Computed values

Sr$_2$Bi$_2$O$_2$S$_3$ (space group C2/m, monoclinic)
functional: HSE06
atomic volume: 22.9 A^3/atom

magnesium disulfate (MgS$_2$O$_7$) (space group P$\bar{1}$, triclinic), Sb dopant on a Mg site (site 1 of 2), 16.7% Sb
functional: HSE06
length of lattice vector a: 4.972 Å
unit-cell edge length b: 7.216 Å
unit cell dimension c: 8.427 Å
doped-site bond distance d$_{avg}$, averaged over the 6 nearest neighbours: 2.482 Å
ΔV$_{atom}$/V$_{atom}$: 4.417 %

mercury zinc selenide HgZn$_2$Se$_3$ (space group Cc, monoclinic)
functional: Stillinger-Weber (force field)
lowest zone-center optical phonon frequency (negative if imaginary): 60.02 cm^-1

PdNi$_3$GeSi$_3$ (space group R3, rhombohedral), Au dopant on a Pd site, 1 in 4
functional: r2SCAN+rVV10
D(E) averaged from about 0.4 eV below to about 0.4 eV above E$_F$: 0.388 states/eV per atom

Ti-Pd compound Ti$_3$Pd$_5$ (space group P4/mmm, tetragonal), In dopant on a Ti site (next to 10 Pd and 4 Ti), 1 in 12
functional: SG4
remark: doubtful: it includes the strain energy of another functional's geometry
substitution energy: 0.67 eV

thallium lead zirconium sulfide Tl$_2$PbZrS$_4$ (space group C2/c, monoclinic)
functional: r2SCAN
length of lattice vector a: 15.55 Å
unit-cell edge length b: 8.273 Å
unit cell dimension c: 6.828 Å
conventional unit cell angle β: 108.9 deg
expt.: a = 15.455, b = 8.214, c = 6.751 Å (on the paper's own axes)

Ti-Ru-Pt-Al compound TiRuPtAl (space group P4mm, tetragonal), Zr dopant on a Ti site, 1 in 8
functional: r2SCAN
D(E) averaged from about 0.4 eV below to about 0.4 eV above E$_F$: 0.510 states/eV per atom

copper niobium oxide Cu$_3$Nb$_2$O$_8$ (space group P$\bar{1}$, triclinic), Ti dopant on a Nb site, 1 in 4
functional: r2SCAN
remark: not the ground state
total magnetic moment per cell: 5 μB
highest spin moment of any atom: 0.672 μB

lanthanum molybdenum oxide LaMoO$_4$ (space group C2/c, monoclinic)
functional: HSE06
total magnetic moment per atom: 0.17 μB/atom

Ca$_4$GeS$_5$ (space group I4, tetragonal)
functional: LDA
ΔH$_f$: -1.94 eV per atom

HfZrNbN3 (space group P-6m2), W substituting for Hf, 1 in 8
functional: r2SCAN
D(E) averaged from about 0.4 eV below to about 0.4 eV above E$_F$: 0.269 states/eV per atom

Co-Ni-Cu compound CoNi$_3$Cu$_3$ (space group Imm2, orthorhombic)
functional: OFR2
total magnetic moment per atom: 0.41 μB/atom

chromium tantalum carbide CrTaC$_2$ (space group P4/mmm, tetragonal), (110) surface plane, 8.6 Å film
functional: LDA
remark: doubtful
workfunction: 4.42 eV

barium gallium oxide BaGa$_4$O$_7$ (space group Pmn2$_1$, orthorhombic)
functional: GW (G₀W₀@r2SCAN)
calculated widest gap in the density of states around E$_F$: 4.975 eV
calculated E$_{LUMO}$ − E$_{HOMO}$: 4.975 eV

Y-Nb-Ru compound Y$_3$NbRu$_4$ (space group P4/mmm, tetragonal), neutral Ru antisite on the Nb site, 32-atom cell, from the pure elements
functional: HSE06
remark: doubtful: it includes the strain energy of another functional's geometry
defect formation energy: 3.17 eV

Cu-Al compound Cu$_7$Al (space group R$\bar{3}$m, rhombohedral)
functional: PBEsol
atomic volume: 11.8 A^3/atom

Ca$_2$Cu$_2$PAs (space group P$\bar{6}$m2, hexagonal), (11$\bar{2}$0) surface plane, 8.1 Å film
functional: PBEsol
E$_{vac}$ − E$_{VBM}$: 3.78 eV

TaSn$_3$S$_4$Se$_4$ (space group P2/m, monoclinic), Br dopant on a Se site (next to 3 Sn), 1 in 8
functional: HSE06+D3(BJ)
substitution energy: -0.14 eV

Ti-Mo compound Ti$_4$Mo$_3$ (space group Cm, monoclinic), (010) surface plane, 4.7 Å film
functional: r2SCAN
workfunction: 3.48 eV

Ca-Ir-Ni compound Ca$_2$Ir$_2$Ni (space group Immm, orthorhombic), (100) surface plane, 8.7 Å film
functional: r2SCAN
mean nearest-neighbour (NN) spacing: 2.637 Å
separation of the film's two opposite outermost atomic planes: 6.936 Å
smallest interatomic separation: 2.396 Å

Ir-Cu-Al compound IrCuAl$_2$ (space group Cmme, orthorhombic), Ge dopant on an Al site (14-fold site), 1 in 24
functional: r2SCAN+SOC
D(E) averaged from about 0.4 eV below to about 0.4 eV above E$_F$: 0.149 states/eV per atom

Au-Ag-Al compound Au$_3$Ag$_3$Al$_2$ (space group P$\bar{6}$2m, hexagonal), (10$\bar{1}$0) surface plane, 18.8 Å film
functional: MS-PBEl
remark: doubtful: it includes the strain energy of another functional's geometry
surface energy γ: 1.12 J m⁻²

RuRh2Pt (space group I-4m2), (100) surface, 7.6 Å film
functional: HSE06
calculated band gap: 0.00 eV

ordered GaAs$_{0.5}$Sb$_{0.5}$ (space group P2$_1$, monoclinic), (100) surface plane, 11.4 Å film
functional: WC
calculated band gap: 0.00 eV
expt.: bulk GaAs0.5Sb0.5 (alloy, F-43m): band gap 0.81 eV